Simulation summary

Crystal, Symmetry, System, measured, Method, Remark, Result
cubic NbHfSrPbO₆, "F-43m, cubic", -0.5% biaxial strain parallel to (001), -, PBEsol, -, "density of states within about 0.2 eV of the Fermi level 0.332 states/eV per atom; energy relative to the unstrained cell 0.986 meV/atom; mean in-plane stress, positive in tension -2.091 GPa"
Ga₆Te₃Se₂S, -, "free-standing 2D crystal, both in-plane lattice constants changed by +3%", -, LDA, doubtful, electron affinity 4.65 eV
orthorhombic Ru₃NbTaTi, "Pmm2, orthorhombic", -0.75% biaxial strain parallel to (001), -, PET-OMAD-S (machine-learned potential), -, "energy relative to the unstrained cell 0.691 meV/atom; mean in-plane stress, positive in tension -1.071 GPa"
ZnSe, F-43m, on the lattice of ZnS, "unstrained ZnSe (phase not stated): band gap 2.7 eV (300 K, direct; zincblende and wurtzite not distinguished)", HSE06@PBE, -, calculated band gap 3.14 eV
orthorhombic SnTiBa₂O₆, "Pmm2, orthorhombic", -, -, PET-OMat-S (machine-learned potential), -, volume 14.1 Å³ per atom
monoclinic Sn₂ZnGeO₄, "Cm, monoclinic", 2 GPa, -, rev-vdW-DF2, -, mean electron effective mass 1.12 electron masses
tetragonal PdWGe, "P4/nmm, tetragonal", -, -, r²SCAN, -, density of states within about 0.2 eV of the Fermi level 0.587 states/eV per atom
ZrAlC2, P4/mmm, -, -, PBE, -, density of states within about 0.2 eV of the Fermi level 0.617 states/eV per atom; mean Fermi velocity 4.367 10⁵ m/s; shear modulus (Hill average) 105.0 GPa; Young's modulus (Hill average) 266.7 GPa; elastic constant C11 354.9 GPa; elastic constant C12 124.7 GPa
monoclinic ordered Al₀.₅Sc₀.₂₅In₀.₂₅N, "P2/m, monoclinic", [001] axis strained uniaxially by +0.8%, -, r²SCAN, doubtful, mean electron effective mass 0.59 electron masses
InAuCu, Imma, -, -, PBE, -, volume 18.2 Å³ per atom
WMoS4, P-6m2, -, "WMoS4 (alloy, P63/mmc): smallest direct gap 1.85 eV (photoluminescence)", LDA, -, calculated smallest direct gap 1.642 eV
TaNb3V4O20, Pm, -, -, PBE+U, -, largest spin moment on one atom 0.000 μB
tetragonal BiY₂O₂, "I4/mmm, tetragonal", +1.5% biaxial strain parallel to (001), -, r²SCAN, doubtful, density of states within about 0.2 eV of the Fermi level 0.121 states/eV per atom
rhombohedral ordered PbTe₀.₅S₀.₅, "R-3m, rhombohedral", -, -, optB88-vdW, -, volume 30.8 Å³ per atom
trigonal Nb₂CaSr₃O₉, "P-3m1, trigonal", -, -, MACE-MPA-0+D3(BJ) (machine-learned potential), -, formation energy -3.09 eV per atom
MoCrS4, P-6m2, +2.4% biaxial strain in the (0001) plane, -, r²SCAN+rVV10, -, "energy relative to the unstrained cell 16.41 meV/atom; mean in-plane stress, positive in tension 6.092 GPa"
simple cubic bismuth, -, 1 GPa, "Bi (R-3m) at ambient pressure: volume 34.99 Å³/atom (4 K, diffraction)", PBE, -, volume 34.4 Å³ per atom
spinel MgRh2O4, Fd-3m, -3% uniaxial strain along [001], unstrained MgRh2O4 (Fd-3m): volume 11.08 Å³/atom (diffraction), PBEsol, -, volume 11.0 Å³ per atom
monoclinic ordered Hf₀.₅Zr₀.₅SeTe, "P2/m, monoclinic", -, -, rev-vdW-DF2, -, formation energy -1.09 eV per atom
rhombohedral Ta₂VTi₂C₅, "R-3m, rhombohedral", -1.5% biaxial strain parallel to (0001), -, PBEsol, "doubtful: the k-mesh, or the interpolation on it, may be too coarse", density of states within about 0.2 eV of the Fermi level 0.319 states/eV per atom
TaSi4C5, P3m1, -, -, PBE, -, density of states within about 0.2 eV of the Fermi level 0.264 states/eV per atom
Mn2FeNi, P2/m, -0.8% biaxial strain in the (001) plane, -, PBE, doubtful, "density of states within about 0.2 eV of the Fermi level 1.008 states/eV per atom; mean Fermi velocity 2.702 10⁵ m/s; spin polarisation near the Fermi level 21.90 %; largest spin moment on one atom 2.081 μB; energy relative to the unstrained cell 1.893 meV/atom; mean in-plane stress, positive in tension -3.313 GPa"
orthorhombic V₂GeO₄F₂, "Pnma, orthorhombic", -1% biaxial strain parallel to (100), -, PBEsol, -, "largest spin moment on one atom 1.455 μB; energy relative to the unstrained cell 1.033 meV/atom; mean in-plane stress, positive in tension -1.597 GPa"
Cd2SSe, P-6m2, +2.4% biaxial strain in the (0001) plane, -, PBEsol, -, volume 22.0 Å³ per atom
hexagonal ZnCo, "P-6m2, hexagonal", -, -, r²SCAN, -, net magnetic moment 0.86 μB per atom
orthorhombic AlGaZnO₄, "Imma, orthorhombic", +3% biaxial strain parallel to (100), -, r²SCAN, -, "energy relative to the unstrained cell 21.95 meV/atom; mean in-plane stress, positive in tension 11.60 GPa"
rhombohedral Sn₂CrEr₁₄As₁₂, "R3, rhombohedral", -, -, PBE, -, formation energy -1.00 eV per atom
rhombohedral antimony, "R-3m, rhombohedral", "(10-10) plane strained biaxially by -3%, remaining dimensions unchanged", -, r²SCAN, doubtful, density of states within about 0.2 eV of the Fermi level 0.084 states/eV per atom
WC-type chromium monocarbide, -, -1% biaxial strain parallel to (0001), -, PW91, -, "density of states within about 0.2 eV of the Fermi level 0.318 states/eV per atom; mean Fermi velocity 3.734 10⁵ m/s; energy relative to the unstrained cell 3.874 meV/atom; mean in-plane stress, positive in tension -7.005 GPa"
tetragonal sodium perrhenate, "I4₁/a, tetragonal", constrained to the AgReO₄ lattice, -, SevenNet-l3i5 (machine-learned potential), -, bulk modulus 21 GPa
tetragonal TiSi₄C₅, "I-4m2, tetragonal", -, -, PBE, doubtful, mean electronic relative permittivity 9.134; long-wavelength refractive index (mean over directions) 3.022
InAl3PAs3, Pm, "-2.4% uniaxial strain along [001], other dimensions held", -, PBE+D4, -, mean electron effective mass 0.28 electron masses